With PBEsol, we obtain for orthorhombic Ge2SiC [Pmm2] (under 3 GPa pressure) a cell volume per atom of 16 Å³ per atom.

Calculations on tetragonal TiTaO4 [P-4m2] with MACE-MPA-0 (machine-learned potential) yield a cell volume per atom of 11 Å³ per atom.

With PBEsol, we obtain for Cu2TlSe2O10 [C2/m] (-1.5% biaxial strain in the (001) plane) a cell volume per atom of 15 Å³ per atom.

With r2SCAN, we obtain for tetragonal ordered Hf0.5Ti0.5O2 [I-4m2] (+1.6% equibiaxial strain in (001)) a cell volume per atom of 13 Å³ per atom.

With PBEsol, we obtain for hexagonal Ba2H3NO6 [P-62m] a cell volume per atom of 13 Å³ per atom. When Ba2H3NO6 (P-62m) is measured, the volume is 13.09 Å³/atom (150 K, diffraction).

With PET-OMAD-S (machine-learned potential), we obtain for monoclinic HfMoO5 [Pm] (under 2.5 GPa pressure) a cell volume per atom of 12 Å³ per atom.

Calculations on orthorhombic Ag2Se [Cmce] with r2SCAN yield a cell volume per atom of 21 Å³ per atom. When Ag2Se (P212121) is measured, the volume is 19.86 Å³/atom (290 K, diffraction).

Calculations on orthorhombic Al3PAs2 [Imm2] with PET-OMat-S (machine-learned potential) yield a cell volume per atom of 23 Å³ per atom.

With r2SCAN+D3(BJ), we obtain for tetragonal K2SnBrClI4 [I4mm] a cell volume per atom of 38 Å³ per atom.

With r2SCAN, we obtain for tetragonal SrHfO3 a cell volume per atom of 14 Å³ per atom.

With PBEsol, we obtain for trigonal In2GaN3 [P3m1] a cell volume per atom of 14 Å³ per atom.

With PBE, we obtain for orthorhombic ordered Hf0.25Ti0.75Si2 [C222] (-3.6% equibiaxial strain in (001)) a cell volume per atom of 14 Å³ per atom.

Calculations on Ba2In2O5 [Ima2] (+0.5% uniaxial strain along [001]) with MACE-MPA-0+D3(BJ) (machine-learned potential) yield a cell volume per atom of 17 Å³ per atom. Experiment gives unstrained Ba2In2O5 (Ima2) a volume of 16.97 Å³/atom (diffraction).

Calculations on orthorhombic ordered AlP0.25Sb0.75 [Pmm2] (+1% equibiaxial strain in (001)) with MACE-MPA-0+D3(BJ) (machine-learned potential) yield a cell volume per atom of 26 Å³ per atom.

Calculations on wurtzite CuCl [P63mc] with PBE yield a cell volume per atom of 20 Å³ per atom. Experiment gives it a volume of 21.25 Å³/atom (diffraction).

Calculations on hexagonal AlB5P6 [P-62m] with GFN1-xTB (tight binding) yield a cell volume per atom of 17 Å³ per atom.

Calculations on cubic Y4PSe3 [Pm-3m] with PBE yield a cell volume per atom of 24 Å³ per atom.

Calculations on trigonal GeSi5 [P-3m1] with PBEsol yield a cell volume per atom of 20 Å³ per atom.

Calculations on trigonal ordered Hf0.5Zr0.5O2 [P-3m1] with PBE+D3(BJ) yield a cell volume per atom of 14 Å³ per atom.

Calculations on tetragonal GdFe4Al8 [I4/mmm] with MACE-MPA-0 (machine-learned potential) yield a cell volume per atom of 15 Å³ per atom.

With Stillinger-Weber (force field), we obtain for orthorhombic Zn2Cd4SeTe5 [Pmm2] (+0.8% equibiaxial strain in (010)) a cell volume per atom of 31 Å³ per atom.

With PET-OMat-S (machine-learned potential), we obtain for Cu3TaAs2I2 [Imm2] a cell volume per atom of 26 Å³ per atom.

With PBE, we obtain for monoclinic Bi2CS [Cm] a cell volume per atom of 22 Å³ per atom.

Calculations on tetragonal MgSnO2 [P4mm] (under 2 GPa pressure) with LDA yield a cell volume per atom of 15 Å³ per atom.

With WC, we obtain for orthorhombic ordered Sn0.5Ge0.5 [Pmna] (+1% equibiaxial strain in (001)) a cell volume per atom of 29 Å³ per atom.

With PBEsol+D3, we obtain for cubic Cs2CdPbI6 [Fm-3m] a cell volume per atom of 44 Å³ per atom.

With r2SCAN, we obtain for tetragonal BaFe2PAs [I4mm] (+3.6% axial strain in the [110] direction) a cell volume per atom of 19 Å³ per atom.

With PBEsol, we obtain for Li2O [Fm-3m] a cell volume per atom of 8 Å³ per atom. When Li2O (Fm-3m) is measured, the volume is 8.23 Å³/atom (diffraction).

With PBE, we obtain for wurtzite MgS [P63mc] a cell volume per atom of 23 Å³ per atom. As measured, MgS (Fm-3m) has a volume of 17.61 Å³/atom (diffraction).

Calculations on NaAg3S2 [Fd-3m] with MACE-MPA-0 (machine-learned potential) yield a cell volume per atom of 20 Å³ per atom. In experiments on it, the volume is 19.66 Å³/atom (diffraction).

With GFN1-xTB (tight binding), we obtain for rhombohedral TiVC2 [R-3m] a cell volume per atom of 9 Å³ per atom.

With PET-OMat-S (machine-learned potential), we obtain for orthorhombic MoPt2Si3 [Pmc21] (-0.75% axial strain in the [001] direction) a cell volume per atom of 15 Å³ per atom. As measured, unstrained MoPt2Si3 (Pmc21) has a volume of 14.57 Å³/atom (293 K, diffraction).